Computed values

calcium dicarbide-II, N replacing C (NC), N doping level: 25%
functional: r²SCAN
lattice constant a: 6.559 Å
b: 4.100 Å
lattice parameter c: 7.103 Å
average distance from the impurity site to its closest neighbour: 1.218 Å
lattice volume change on a per-atom basis: -6.023 %

La3ScGe3 (P-6m2), (11-20) surface, 7.0 Å film
functional: vdW-DF2
WF: 3.2 eV

(11-20) rhombohedral AlGaO3 surface (R-3, rhombohedral), 9.8 Å thick layer
functional: HSE06@PBE
theoretical energy band gap: 4.1 eV
lab value: AlGaO3 (alloy, R-3c): band gap 6.45 eV (film, XPS energy-loss onset)

(101) tetragonal NiZr2 surface (I4/mcm, tetragonal), 8.0 Å thick layer
functional: GGA-PBEsol
D(E) averaged from about 0.2 eV below to about 0.2 eV above E_F: 1.228 states/eV per atom

MnRh (Pm-3m), (110) surface, 10.6 Å film
functional: GGA-PBEsol
mean nearest-neighbour (NN) spacing: 2.546 Å
slab thickness d between the centres of the outermost atoms: 8.602 Å
minimum distance between any two atoms: 2.483 Å

(11-20) trigonal AsGa2InSb2 surface (P3m1, trigonal), 6.6 Å thick layer
functional: BLYP
ionization energy: 4.4 eV

trigonal MoS2Se2Ta (P3m1, trigonal), As replacing S (AsS) (next to 3 Ta), 1/8 substitution
functional: rev-vdW-DF2
D(E) averaged from about 0.4 eV below to about 0.4 eV above E_F: 0.379 states/eV per atom

(110) chalcopyrite copper indium disulfide surface, 5.9 Å thick layer
functional: revPBE
surface energy: 0.4 J m⁻²